With HISS, we obtain for monoclinic Sr₂Mg₂GaSn in P2₁/m, no. 11 an atomic volume of 29 Å³/atom.
With DFT-HSE06, we obtain for a (110) slab of tetragonal MnCo₂Ga₃ in P4/mmm, no. 123 (slab thickness = 3.9 Å) a net spin moment of 1.2 Bohr magnetons per atom.
With DFT-r2SCAN, we obtain for triclinic Ba₄Sn₃GeO₁₂ in P1, no. 1 a heat of formation of -2.4 eV per atom.
Calculations on a (010) slab of orthorhombic CoGa₂ in Cmcm, no. 63 (slab thickness = 12.6 Å) with MS-PBEl (remark: doubtful: it includes the strain energy of another functional's geometry) yield a surface formation energy of 1.4 J/m2.
With BEEF-vdW, we obtain for rhombohedral Cd₄Hg₃S₆Se in R3m, no. 160 a calculated HOMO-LUMO gap of 0.000 eV.
Calculations on a Hg-for-Al substitution in rhombohedral In₂CrAlO₆ in R3, no. 146 (1-in-4 replacement) with DFT-r2SCAN yield a substitution energy E_sub of 8.9 eV.
Calculations on a (001) slab of tetragonal Au₄Al in I4/m, no. 87 (slab thickness = 9.5 Å) with EAM (force field) yield a surface formation energy of 1.1 J/m2.
Calculations on a (110) slab of tetragonal NbPt₂ in I4/mmm, no. 139 (slab thickness = 11.9 Å) with r2SCAN+rVV10+SOC yield a workfunction of 5.0 eV.
Calculations on a (100) slab of monoclinic BaAgInP₂ in C2/m, no. 12 (slab thickness = 12.9 Å) with HSE12 yield a calculated band gap Eg of 1.1 eV.
Calculations on Ba2SrAg in R3m with vdW-DF3-opt2 yield a density of states N(E) averaged over approximately EF ± 0.2 eV of 1.249 states/eV per atom and a ⟨vF⟩ of 2.183 10⁵ m/s.
With DFT-r2SCAN, we obtain for a (111) slab of cubic dinickel silicide (Ni₂Si) in Fm3̄m, no. 225 (slab thickness = 15.2 Å) a ⟨dNN⟩ of 2.259 angstrom, a slab thickness between the outermost nuclei of 13.22 angstrom and a shortest interatomic distance of 2.213 angstrom.
Calculations on A15 Nb3Ge in Pm-3n with revTPSS yield a density of states N(E) averaged over approximately EF ± 0.4 eV of 1.099 states/eV per atom.
Calculations on a (100) slab of tetragonal TaNb₂Si₂ in P4/mbm, no. 127 (slab thickness = 13.4 Å) with rev-vdW-DF2 yield a density of states N(E) averaged over approximately EF ± 0.2 eV of 0.590 states/eV per atom.
With DFT-PBEsol, we obtain for a (10-10) film of Hf2Si (about 12 Å thick, with Zr for the outermost Hf) a ⟨dNN⟩ of 2.696 angstrom, a vertical distance between the top and bottom atoms of 10.92 angstrom and a dNN between a substituted site and the rest of the film of 2.738 angstrom.
With HSE12, we obtain for a (112̄0) slab of trigonal FeCo₄Ni in P3m1, no. 156 (slab thickness = 6.1 Å) (remark: doubtful: the run may have ended in a false, metastable or unconverged electronic or spin state) a highest spin magnetic moment among all atomic sites of 3.381 μ_B.
With DFT-HSE06, we obtain for tetragonal Rh₂ZnPdBi₈ in I4/mmm, no. 139 a heat of formation of -0.2 eV per atom.
With DFT-HSE06, we obtain for a Cl-for-N substitution in orthorhombic Zr₄AlN₂ in Cmcm, no. 63 (1-in-8 replacement) a substitution energy E_sub of 2.7 eV.
With DFT-PBEsol, we obtain for quaternary Heusler MnRhCoSn in F-43m a net spin moment of 1.3 Bohr magnetons per atom. Experiment gives it a saturation moment per atom of 1.208 μB (5 K, SQUID magnetometry).
Calculations on tetragonal Pd₅CuAs in P4/mmm, no. 123 with HSEsol yield a density of states N(E) averaged over approximately EF ± 0.4 eV of 0.361 states/eV per atom.
With DFT-HSE06, we obtain for a neutral vanadium monovacancy (site 3 of 7) in orthorhombic V₁₅Co in Cmmm, no. 65 (32-atom supercell, Co-rich conditions) (remark: doubtful: it includes the strain energy of another functional's geometry) an E_f of 2.1 eV.
With PET-OMAD-S (machine-learned potential), we obtain for tetragonal CaRuSn in P4/nmm, no. 129 (remark: without LO-TO splitting) a highest-frequency Γ mode without LO–TO splitting of 229 cm⁻¹.
With optB88-vdW, we obtain for a Ge-for-Se substitution (site 2 of 4) in 4Hc-tantalum diselenide (x_Ge = 12.5%) a density of states N(E) averaged over approximately EF ± 0.4 eV of 0.624 states/eV per atom.
Calculations on a (001) slab of orthorhombic ZrPdIn₂ in Cmcm, no. 63 (slab thickness = 13.9 Å) with HISS yield a workfunction of 4.2 eV.
Calculations on tetragonal SrZrPd₂ in P4/mmm, no. 123 with DFT-PBEsol yield a density of states N(E) averaged over approximately EF ± 0.2 eV of 0.616 states/eV per atom, a ⟨vF⟩ of 4.097 10⁵ m/s, a Voigt–Reuss–Hill shear modulus of 31.13 GPa, a polycrystalline Young's modulus (Hill) of 82.76 GPa, an elastic stiffness constant C11 of 126.7 GPa and an elastic stiffness constant C12 of 72.78 GPa.
With HISS, we obtain for a (001) slab of orthorhombic YGeBi in Cmcm, no. 63 (slab thickness = 6.2 Å) a calculated band gap Eg of 0.0 eV.
With PET-MAD-S 1.6 (machine-learned potential), we obtain for the (100) surface of Sr2Ag2In in C2/c (20.5 Å film) a surface formation energy of 0.6 J/m2.
With DFT-r2SCAN, we obtain for Ca substituting for Ga in rock-salt GaN in Fm-3m (1 in 16) a cell parameter a of 4.261 angstrom, a ⟨d⟩ from the doped site to its 6 NNs of 2.284 angstrom and a change in average atomic volume of 3.154 %.
Calculations on orthorhombic MnFe₄ in Fmmm, no. 69 with HISS yield a net spin moment of 2.9 Bohr magnetons per atom.
Calculations on a neutral Ge vacancy in Hf2SnGeO8 in Pmmm (48-atom cell) with AM05 (remark: doubtful) yield a calculated widest gap in the density of states around EF of 2.443 eV.
Calculations on a Si-for-Al substitution (site 5 of 8) in trigonal Al₂PAs in P3m1, no. 156 (1-in-32 replacement) with DFT-HSE06 yield a calculated HOMO-LUMO gap of 0.000 eV.
With DFT-HSE06, we obtain for neutral O at an interstitial site in trigonal IrAg₂CuAl₄ in P3m1, no. 156 (pure-element reservoirs, 32-atom supercell) (remark: doubtful: it includes the strain energy of another functional's geometry) an E_f of -1.9 eV.
Calculations on orthorhombic SrAgZn₂In in Imm2, no. 44 with DFT-HSE06 yield a density of states N(E) averaged over approximately EF ± 0.2 eV of 0.445 states/eV per atom.